Calculated properties

HSE run on BeSiAsP (space group Cc) finished: theoretical smallest valence-to-conduction band separation at the same k-point = 1.69 eV, mass per unit volume = 3.36 g/cm3, formation energy with respect to competing phases = 4 meV per atom
HSE run on HfZrO4 (space group P21/c) finished: theoretical smallest valence-to-conduction band separation at the same k-point = 5.37 eV
r2SCAN+U run on farringtonite-type Co3(PO4)2 finished: theoretical smallest valence-to-conduction band separation at the same k-point = 3.61 eV
HSE run on GeSiS3 (space group C2/m) finished: theoretical smallest valence-to-conduction band separation at the same k-point = 2.42 eV
r2SCAN+rVV10 run on Sr14Nb6O29 (space group P1) finished: theoretical smallest valence-to-conduction band separation at the same k-point = 3.86 eV
HSE run on bixbyite In2O3 finished: theoretical smallest valence-to-conduction band separation at the same k-point = 2.63 eV, mass per unit volume = 7.07 g/cm3, formation energy with respect to competing phases = -533 meV per atom [lab value: band gap 2.8 eV (cubic), density 7.08 g/cm³ (298 K)]
HSE run on GeNb2O6 (space group C2/c) finished: theoretical smallest valence-to-conduction band separation at the same k-point = 2.82 eV, theoretical energy gap including spin-orbit interaction = 2.75 eV
HSE run on YBiO3 (yttrium bismuth oxide) (space group R3c) finished: theoretical smallest valence-to-conduction band separation at the same k-point = 4.70 eV, theoretical energy gap including spin-orbit interaction = 4.14 eV, mass per unit volume = 7.03 g/cm3, formation energy with respect to competing phases = 64 meV per atom [lab value: YBiO3 (defective fluorite-type cubic, Fm-3m): smallest direct gap 3.6 eV (film, spectroscopic ellipsometry and optical transmission)]
HSE run on β-Mg2P2O7 (space group C2/m) finished: theoretical smallest valence-to-conduction band separation at the same k-point = 7.76 eV, mass per unit volume = 3.14 g/cm3, formation energy with respect to competing phases = 6 meV per atom [lab value: Mg2P2O7 (monoclinic, P21/c): density 3.058 g/cm³]
HSE run on BaPd2S4 (space group P21/m) finished: theoretical smallest valence-to-conduction band separation at the same k-point = 2.08 eV, mass per unit volume = 5.04 g/cm3, formation energy with respect to competing phases = -16 meV per atom
HSE run on KCuSe (space group P63/mmc) finished: theoretical smallest valence-to-conduction band separation at the same k-point = 1.42 eV
HSE run on Rb4SnS4 (rubidium tin sulfide) (space group P-43n) finished: theoretical smallest valence-to-conduction band separation at the same k-point = 3.59 eV, theoretical energy gap including spin-orbit interaction = 3.58 eV, mass per unit volume = 3.12 g/cm3, formation energy with respect to competing phases = -43 meV per atom
HSE run on CaGe3Se4 (space group Pm) finished: theoretical smallest valence-to-conduction band separation at the same k-point = 0.92 eV
HSE run on Mg3HgTe4 (magnesium mercury telluride) (space group P-43m) finished: theoretical smallest valence-to-conduction band separation at the same k-point = 1.97 eV, theoretical energy gap including spin-orbit interaction = 1.68 eV, mass per unit volume = 4.77 g/cm3, formation energy with respect to competing phases = 8 meV per atom
HSE run on RbNbO(P2O7) (space group P21/c) finished: theoretical smallest valence-to-conduction band separation at the same k-point = 5.13 eV
HSE run on RbF·H2O (space group Pnma) finished: theoretical smallest valence-to-conduction band separation at the same k-point = 7.32 eV, mass per unit volume = 2.80 g/cm3, formation energy with respect to competing phases = -5 meV per atom